| formula | space group | system | theory | remark | result | experiment |
|---|---|---|---|---|---|---|
| zinc-blende SiGe | F$\bar{4}$3m, No. 216 | - | Tersoff (force field) | - | polycrystalline shear modulus in the Voigt-Reuss-Hill approximation 56.96 GPa; isotropic Young's modulus in the Voigt–Reuss–Hill (VRH) scheme 140.1 GPa; ΔE relative to Imm2 1.12 meV per atom | - |
| germanous oxide | Cmc2$_1$, No. 36 | - | LDA | - | harmonic average of the effective mass of holes over crystal directions 1.021 m_e | - |
| Li$_{16}$Nb$_2$N$_8$O | R$\bar{3}$, No. 148 | under biaxial strain of +1.6% in the (0001) plane, other dimensions fixed | PBE | - | mean nearest-neighbor separation 2.030 angstrom; d$_{min}$(O–first shell) 1.951 angstrom; longest O–neighbour distance in the first coordination sphere 2.075 angstrom | - |
| Ti$_3$S$_4$Se$_2$ | P$\bar{3}$m1, No. 164 | - | rVV10 | - | crystal density 3.849 g/cm³; mean nearest-neighbor separation 2.471 angstrom; unit cell dimension a 3.484 angstrom; c-axis lattice parameter 17.64 angstrom; mean distance d$_{avg}$ of the 6 nearest atoms from the Ti site 2.491 angstrom | - |
| Mg$_2$CdZnO$_4$ | P4/mmm, No. 123 | biaxial ε$_∥$ = -1.5%, (001) plane | LDA | - | theoretical minimum direct band gap 2.562 eV | - |
| Cd$_2$ZnSTe$_2$ | P3m1, No. 156 | - | PBE | - | polycrystalline shear modulus in the Voigt-Reuss-Hill approximation 11.11 GPa; isotropic Young's modulus in the Voigt–Reuss–Hill (VRH) scheme 30.49 GPa; C11 50.58 GPa; C12 34.56 GPa; C13 28.31 GPa; C33 79.25 GPa | - |
| CdCl2-type cobaltous chloride | R$\bar{3}$m, No. 166 | - | HSE06 | - | theoretical band gap 4.17 eV | optical gap 3.35 eV (single crystal, charge-transfer absorption edge) |
| CdHgTe$_2$ | P$\bar{4}$m2, No. 115 | - | RPBE | - | average volume per atom 38.3 Å3/atom | - |
| TaW2 | Fmmm | - | r2SCAN | - | lowest Γ-point phonon frequency excluding acoustic modes (imaginary reported as negative) 121.5 cm⁻¹ | - |
| scandium(III) nitride | P6$_3$mc, No. 186 | in the InN lattice | PET-OMAD-S (machine-learned potential) | - | C44 65.19 GPa; ν$_{VRH}$ 0.249; v$_L$ (polycrystal) 7.506 km s⁻¹; shear sound speed (polycrystalline) 4.340 km s⁻¹; elastic Debye temperature θ$_D$ 574.8 K | unstrained ScN (Fm-3m): Debye temperature 721 K |
| Mn3AlC | Pm-3m | -2.4% uniaxial strain along [110], other dimensions held | revPBE | - | magnetization M 0.76 Bohr magnetons per atom | unstrained Mn3AlC (Pm-3m): saturation moment per atom 0.726 μB (powder, 77 K, Faraday balance) |
| Ta2TiC3 | Immm | - | PBEsol | - | theoretical band gap 0.00 eV | - |
| HfV2N3 | P-3m1 | on the lattice of HfZr2N3 | PBEsol | - | orientation-averaged ρλ product 16.81 10⁻¹⁶ Ω m²; product of resistivity and electron mean free path in the ab plane 13.92 10⁻¹⁶ Ω m²; product of resistivity and electron mean free path along the c direction 28.75 10⁻¹⁶ Ω m² | - |
| Fe$_3$Ni$_5$Zn$_2$ | P4/mmm, No. 123 | biaxial ε$_∥$ = -1.5%, (001) plane | PBE | - | out-of-plane strain normal to (001) 1.781 % | - |
| Pb$_3$Ge$_2$Si | P3m1, No. 156 | - | AM05 | - | density of states N(E) averaged over approximately E$_F$ ± 0.2 eV 0.155 states/eV per atom | - |
| MgZnSnSe$_4$ | I$\bar{4}$, No. 82 | - | PBEsol | - | unit cell dimension a 5.772 angstrom; c-axis lattice parameter 11.11 angstrom; crystal density 4.702 g/cm³; mean nearest-neighbor separation 2.484 angstrom; d$_{min}$(Sn–first shell) 2.556 angstrom; longest Sn–neighbour distance in the first coordination sphere 2.556 angstrom | - |
| bcc elemental chromium | - | - | PBE | - | K$_0$ 260 GPa | bulk modulus 160 GPa (bcc) |
| Ga$_5$SbN$_4$As$_2$ | P3m1, No. 156 | - | PET-MAD-S 1.6 (machine-learned potential) | - | average volume per atom 15.4 Å3/atom | - |
| face-centered cubic elemental rhodium | - | - | SCAN | - | density of states N(E) averaged over approximately E$_F$ ± 0.2 eV 1.257 states/eV per atom; average electron speed at the Fermi level 6.268 10⁵ m/s | - |
| AsGa$_3$N$_4$ | P3m1, No. 156 | in the InGa$_3$N$_4$ lattice | PBEsol | without LO-TO splitting | highest Γ-point phonon frequency 640 cm⁻¹ | - |
| tin(II) oxide | Cmc2$_1$, No. 36 | - | LDA | doubtful: it includes the strain energy of another functional's geometry | heat of formation -1.36 eV/atom | SnO (P4/nmm): formation enthalpy -285.8 kJ/mol (298 K, Barin thermochemical tables) |
| AlB$_3$P$_4$ | Imm2, No. 44 | - | GFN1-xTB (tight binding) | - | average volume per atom 18.8 Å3/atom | - |
| GeSi2N4 | Pm | -3% uniaxial strain along [001] | LDA | - | theoretical minimum direct band gap 3.677 eV | - |
| cubic zinc telluride | - | uniaxial ε_[001] = +1.6%, ε$_⊥$ = 0 | bond-order (force field) | - | energy difference ΔE with respect to the unstrained lattice 1.651 meV per atom; uniaxial stress (tension positive) 1.185 GPa | - |